- Hf3Ni2Si3 (Cmcm, #63): LDA density 10.55 g/cm³, energy above competing phases -1 meV/atom, states at Fermi level 0.42 per eV per atom; vs lab value: density 9.97 g/cm³ (orthorhombic, X-ray density, X-ray diffraction)
- SrAuGa (P2_13, #198): r²SCAN+rVV10 shear modulus 11 GPa, Young's modulus 31 GPa
- (11-20) Mn3Co3Ga2 surface (R3m, #160): r2SCAN (remark: on (11−20), O next to Mn, H to Co and Mn) energy of H2O's fragments side by side in r2SCAN -1.48 eV
- Cr2Ru (Fd-3m): r2SCAN shear modulus 128 GPa, Young's modulus 331 GPa
- ZrTiSe4 (P2/m, #10): optB86b-vdW density 5.41 g/cm³, energy above competing phases 19 meV/atom, states at Fermi level 0.19 per eV per atom
- Ca2TaMoO6 (P21/c): r²SCAN+U+rVV10 density 6.19 g/cm³, energy above competing phases -36 meV/atom
- NbGeAs (P4/nmm, #129): PBEsol volume 17 Å³ per atom
- (20-3) Zr6P2O surface (C2/m, #12): r2SCAN surface energy 1.8 J/m²
- SrY2Se4 (Pnma, #62): r2SCAN volume 28 Å³ per atom
- AgSi29N40 (P1, #1): HSEsol (remark: the magnetic order is undecided) magnetic moment 0.0 μB per atom
- TiSnO4 (I4_1md, #109): r2SCAN volume 11 Å³ per atom
- Cd2SeO5 (C2/c, #15): HSE06 computed least direct gap 1.79 eV, computed band gap with spin-orbit coupling 1.79 eV
- Fe4Pd5 (I4/mmm, #139): r2SCAN largest atomic moment 3.30 μB, magnetisation 1.34 T, size of the spin polarisation at Fermi level 71 %, lead of parallel spins over the best other order 32 meV per magnetic atom
- AlTaO4 (P2/c, #13): r²SCAN+rVV10 formation energy -3.3 eV per atom
- Sr2CuO3 (Immm, #71): r²SCAN+rVV10 computed least direct gap 1.24 eV, computed band gap with spin-orbit coupling 1.11 eV; vs lab value: optical gap 1.5 eV (roughly, the absorption edge, at an unstated temperature)
- Sr9Sn3N2 (P-3m1, #164): r²SCAN+rVV10 magnetic moment 0.1 μB per atom